DFT results

ordered Mg0.5Zn0.5Se, (11-20) thin film, ~8 Å slab cut parallel to {110} of the cubic parent structure, with O occupying the outermost Se sites; HSE06; electron affinity: 3.30 eV
TiTaO4 (No. 65); RPBE; maximum local spin moment: 0.598 μB
MgO (No. 136), substitutional Ga impurity at the Mg site, site fraction 1/16; LDA; substitution energy E_sub: 3.03 eV
NbPt2Si3 (Pmc21), neutral Si vacancy (next to 1 Nb, 5 Pt and 2 Si), 24-atom cell; r2SCAN; mean density of states in a window of roughly ±0.4 eV centred on EF: 0.420 states/eV per atom
YScIn2N4 (No. 8); SCAN (remark: doubtful: it includes the strain energy of another functional's geometry); E_f: -0.99 eV/atom
ordered In0.375Al0.625N (No. 6), neutral N vacancy defect (site 6 of 8), 32 atoms per supercell; PBE (remark: doubtful); net spin magnetisation per cell: 0.000 μB; maximum local spin moment: 0.000 μB
WMoTe4 (Pm), neutral Te-on-Mo antisite (site 2 of 2), 24-atom cell, from the pure elements; rVV10; E_f: 2.36 eV
HfNb3Al2C2 (No. 156); PBE; mean density of states in a window of roughly ±0.4 eV centred on EF: 0.353 states/eV per atom
B1 CdO; PBE+D3; B0: 124 GPa [expt.: bulk modulus 150 GPa (powder, high-pressure X-ray diffraction)]
stishovite (SiO2) (No. 136), (100)-oriented surface, film thickness 6.4 Å; HSE06@PBE; calculated smallest direct gap: 6.526 eV [expt.: bulk SiO2 (P42/mnm): optical gap 8.75 eV (single crystal, 290 K, optical absorption threshold)]
Ge3As4 (No. 215); LDA; VRH shear modulus G: 31.88 GPa; VRH-averaged elastic modulus E: 81.10 GPa; C11: 92.54 GPa; C12: 42.70 GPa; C44: 37.58 GPa; VRH Poisson's ratio: 0.272
Hf2GeN2O3 (No. 36); MACE-MPA-0+D3(BJ) (machine-learned potential) (remark: doubtful: the cell and its end members may not have kept one structure); mixing enthalpy with respect to Cmcm Hf3N2O3 and Cmcm Ge3N2O3: 105.1 meV atom⁻¹
NaCl-type BaS (001), film thickness 16.1 Å; PBE; electron affinity: 2.11 eV [expt.: BaS (cubic, Fm-3m): electron affinity 0.84 eV (800 K)]
w-BN (No. 186), substitutional Ti impurity at the B site, site fraction 1/24; PBE; calculated largest eigenvalue gap in the neighborhood of the Fermi level: 3.054 eV; calculated occupied-unoccupied gap: 0.000 eV [expt.: undoped BN (hexagonal, P63/mmc): band gap 5.95 eV (single crystal, direct)]
ZrSnSe4 (No. 10), 2D form, 2 monolayers; r2SCAN; mean density of states in a window of roughly ±0.2 eV centred on EF: 0.164 states/eV per atom
AlN (11-20), film thickness 9.4 Å; PBEsol; surface energy σ: 2.43 J/m²
zinc-blende CdSe (F-43m); PBE; lattice parameter a: 6.201 angstrom [expt.: a = 6.05 Å (β (cubic))]
TiRhCoAl (110) (No. 99), film thickness 8.5 Å; optB88-vdW; E_vac − EF: 4.65 eV
HfZr2NbN4 (No. 187); PBE; mean density of states in a window of roughly ±0.2 eV centred on EF: 0.356 states/eV per atom
GeBi2Te4 (No. 166), substitutional Ga impurity at the Ge site, site fraction 1/4; rev-vdW-DF2; lattice parameter a: 4.357 angstrom; lattice constant c: 41.28 angstrom; ⟨dNN⟩ (dopant site, 6-fold coordination): 3.018 angstrom; relative change in volume per atom: -0.571 %
Zr2Ni (101) (No. 140), film thickness 6.0 Å; PBE (remark: doubtful: it includes the strain energy of another functional's geometry); surface energy σ: 1.74 J/m²
ZrS2 (No. 29); LDA; calculated band gap: 0.79 eV [expt.: ZrS2 (P-3m1): band gap 1.82 eV]
Cu3Au-type TiZn3 (111), film thickness 4.5 Å; LDA (VWN) (remark: doubtful: it includes the strain energy of another functional's geometry); surface energy σ: 1.58 J/m²
Cs2O (11-20) (No. 166), film thickness 12.8 Å; PBE; VBM depth below vacuum: 2.05 eV
Al5P4As (R3m), Ge substituting for Al (site 2 of 5), 6.67% Ge; HSE06; calculated largest eigenvalue gap in the neighborhood of the Fermi level: 1.366 eV; maximum local spin moment: 0.126 μB
Mg4SnGeSi2N8 (P1); MACE-MPA-0 (machine-learned potential); E_f: -0.86 eV/atom
BiSbS3 (Cm), neutral Sb vacancy (5-fold site), 30-atom cell, from the pure elements; SevenNet-0+D3(BJ) (machine-learned potential); E_f: 1.14 eV
α-Si3N4, substitutional S impurity at the N site (site 4 of 4), site fraction 1/16; r2SCAN (remark: doubtful); substitution energy E_sub: 5.34 eV
Sb2S3 (No. 166), 2D form, 2 monolayers; HSE06; calculated band gap: 0.85 eV [expt.: bulk Sb2S3 (Pnma): band gap 1.62 eV]
ZrMoW2Te8 (Pm); PBEsol (remark: doubtful: it includes the strain energy of another functional's geometry); E_f: -0.24 eV/atom
Co2HfSi2 (I4/mmm); PBE; mean density of states in a window of roughly ±0.4 eV centred on EF: 0.582 states/eV per atom
In2AlSbAs2 (No. 119), neutral Al vacancy defect, biaxially strained by -3% in the (001) plane (ordered-cell indices), supercell of 30 atoms; PBE (remark: doubtful); net spin magnetisation per cell: 0.000 μB; maximum local spin moment: 0.000 μB